PET-OMAD-S (machine-learned potential) predicts that a sheet of SiP has a heat of formation of -0.13 eV per atom.
DFT (LDA) predicts that a sheet of 2H-MoTe2 (P63/mmc) (1 layer) has a heat of formation of -0.24 eV per atom.
DFT (r2SCAN) predicts that Ag2AuCa3PSb2 (Pm) has a heat of formation of -0.84 eV per atom.
rSCAN gives chalcopyrite MgSnAs2 (I-42d) (remark: doubtful: it includes the strain energy of another functional's geometry) a heat of formation of -0.42 eV per atom.
PBE+D3(BJ) predicts that NbS5Te3W3 (Cm) has a heat of formation of -0.68 eV per atom.
PBEsol+D3(BJ) predicts that MgBC (P-6m2) (remark: doubtful: it includes the strain energy of another functional's geometry) has a heat of formation of -0.06 eV per atom.
PBE+D3(BJ) gives a nanosheet of SSeSn (P3m1) (1L) a heat of formation of -0.37 eV per atom.
MACE-MPA-0 (machine-learned potential) gives Cl3In4N3 (Cm) (remark: doubtful: it relaxed to a cell whose proportions differ from the given one's by over 8%) a heat of formation of -0.20 eV per atom.
vdW-DF-cx gives BiLi2O6Sb (R3) a heat of formation of -1.45 eV per atom.
vdW-DF-C09 gives Ba5Si3 (P4/ncc) (remark: doubtful: it includes the strain energy of another functional's geometry) a heat of formation of -0.50 eV per atom. Experiment gives it a formation enthalpy of -339 kJ/mol (give or take 0.054, by Knudsen effusion).
DFT-PBE gives LaO3Y (P3m1) (remark: doubtful: it includes the strain energy of another functional's geometry) a heat of formation of -3.38 eV per atom.
TPSS gives In3NP2 (Pm) (remark: doubtful: it includes the strain energy of another functional's geometry) a heat of formation of 0.00 eV per atom.
PET-OMAD-S (machine-learned potential) predicts that Ag4AlCu3 (Pmm2) has a heat of formation of 0.00 eV per atom.
PET-MAD-S 1.6 (machine-learned potential) predicts that MoSi8Ta2Ti (Pmm2) has a heat of formation of -0.33 eV per atom.
PET-OMat-S (machine-learned potential) predicts that C3N3Nb2Zr4 (Pm) has a heat of formation of -1.25 eV per atom.
PBE+D3(BJ) predicts that NaTl (Pm-3m) (remark: doubtful: it includes the strain energy of another functional's geometry) has a heat of formation of -0.12 eV per atom. In experiments on NaTl (Fd-3m), the formation enthalpy is -9 kcal/mol (298 K).
DFT-PBE predicts that CSZr2 MAX phase has a heat of formation of -1.43 eV per atom.
PET-OMAD-S (machine-learned potential) gives MoW (Cmmm) a heat of formation of 0.00 eV per atom.
DFT (LDA) predicts that AlIn3N2P2 (R3m) has a heat of formation of -0.19 eV per atom.
PET-MAD-S 1.6 (machine-learned potential) predicts that C4NbTi3 (R-3m) has a heat of formation of -0.98 eV per atom.
PET-OMat-S (machine-learned potential) gives Al2GaIn5Te8 (C2) a heat of formation of -0.34 eV per atom.
PET-OMat-S (machine-learned potential) gives Ta5Al2C3 (R-3m) a heat of formation of -0.58 eV per atom.
DFT (LDA) gives InAl4P3As2 (Imm2) (remark: doubtful: it includes the strain energy of another functional's geometry) a heat of formation of -0.49 eV per atom.
DFT-PBE gives Ta2O5 (Cmmm) a heat of formation of -2.81 eV per atom. In experiments on Ta2O5 (phase not stated), the formation enthalpy is -489 kcal/mol (298 K).